Computed values

rVV10 predicts that a freestanding sheet of CrOCl (Pmmn, no. 59) (1 layer thick) has a net moment of 1.00 μB per atom.

PBE+D3+U+SOC gives a freestanding sheet of SnCuO$_2$ (P4mm, no. 99) (number of layers: 3) (remark: doubtful) a density of states within about 0.2 eV of the Fermi level of 0.448 states/eV per atom.

DFT-PBE gives a substitutional carbon impurity at the germanium site in PbGe (F$\bar{4}$3m, no. 216) (substituted fraction x = 1/16) a density of states within about 0.4 eV of the Fermi level of 0.205 states/eV per atom.

DFT-PBEsol gives the (110) surface of Li2PtSb (F-43m) (18.0 Å film) a density of states within about 0.2 eV of the Fermi level of 0.325 states/eV per atom.

DFT-PBE gives the (101) facet of LaFe$_2$P$_2$ (I4/mmm, no. 139) (slab thickness = 7.1 Å) (remark: doubtful) a surface energy of 1.64 J/m².

DFT-r2SCAN predicts that the (010) facet of SnGeN$_2$ (Ima2, no. 46) (slab thickness = 7.7 Å) has an ionization potential of 4.76 eV.

DFT-PBE gives InGaN2 (R3m) a lattice constant a of 3.393 Å and a lattice constant c of 33.49 Å.

DFT-HSE06 predicts that the (110) facet of chalcopyrite CuAlTe$_2$ (slab thickness = 8.5 Å) has a calculated smallest direct gap of 2.001 eV. Experiment gives bulk CuAlTe2 (chalcopyrite, I-42d) a band gap of 2.06 eV (300 K).

DFT-PBEsol predicts that a (110) surface slab of InP (~8 Å thick, outermost P replaced by N) has an ionization potential of 4.87 eV.

DFT-PBEsol gives Zn$_2$PI (P3m1, no. 156) a calculated smallest direct gap of 0.740 eV.

DFT-HSE06 predicts that SnSb2S2Te2 (R3m) (remark: doubtful: the k-points may have missed a band edge, or a crossing of bands) has a calculated band gap of 0.17 eV.

HSE06@PBE predicts that a (100) surface slab of Mg$_2$Ge$_3$O$_8$ (thickness ≈ 10 Å, indices referred to the ordered cell) has a calculated band gap of 4.95 eV.

DFT-PBEsol gives the (0001) surface of Cu3Sn (P63/mmc) (4.2 Å film) a work function of 4.48 eV.

rev-vdW-DF2 predicts that the (110) surface of rock-salt ZrN (Fm-3m) (9.7 Å film) (remark: doubtful: it includes the strain energy of another functional's geometry) has a surface energy of 2.89 J/m².

DFT-PBE gives the (11$\bar{2}$0) facet of Ga$_3$AlAs$_2$Sb$_2$ (P3m1, no. 156) (slab thickness = 4.2 Å) a mean distance to the nearest neighbour of 2.485 Å, a distance between the film's outermost nuclei of 2.914 Å and a shortest distance between two atoms of 2.429 Å.

DFT-PBE gives a substitutional ruthenium impurity at the iron site in FeCu$_4$Al$_5$ (P4/mmm, no. 123) (substituted fraction x = 1/4) (remark: doubtful: it includes the strain energy of another functional's geometry) a substitution energy of -0.65 eV.

DFT-PBEsol gives NiZnAs$_2$Te$_2$ (Pmn2$_1$, no. 31) an elastic Debye temperature of 199.7 K.

DFT-PBE gives a substitutional tin impurity at the indium site in CuPt-ordered InAlP$_2$ (substituted fraction x = 1/7) a substitution energy of 1.16 eV.

DFT-r2SCAN gives N substituting for O (site 2 of 5) in B-type Sc2O3 (C2/m) (1 in 18) a calculated widest gap near the Fermi level of 1.996 eV and a calculated gap between filled and empty levels of 1.335 eV. Experiment gives undoped Sc2O3 (Ia-3) an optical gap of 5.65 eV (polycrystal, Tauc analysis of the UV absorption edge).

DFT (LDA) gives Al$_2$ScGaN$_4$ (Cm, no. 8) a hole mass (harmonic mean over directions) of 0.706 m_e.

DFT (LDA) predicts that a sheet of FeGa2S4 (P-3m1) (2 layers) has a net moment of 0.54 μB per atom.

r2SCAN+rVV10 gives the (11$\bar{2}$0) facet of RuPt (P$\bar{6}$m2, no. 187) (slab thickness = 8.2 Å) (remark: doubtful: it includes the strain energy of another functional's geometry) a surface energy of 2.81 J/m².

PBE+D3(BJ) gives the (110) facet of orthorhombic tridymite (SiO$_2$) (C222$_1$, no. 20) (slab thickness = 13.2 Å) an ionization potential of 6.50 eV. Experiment gives SiO2 (amorphous) an ionisation energy of 9.4 eV.

rev-vdW-DF2 predicts that RuBr$_3$ (P6$_3$/mcm, no. 193) (at a (0001) biaxial strain of +1.2%) has a lattice constant a of 6.485 Å and a lattice constant c of 5.819 Å. Experiment gives unstrained RuBr3 (P63/mcm) a = 6.487, c = 5.859 Å (293 K, diffraction).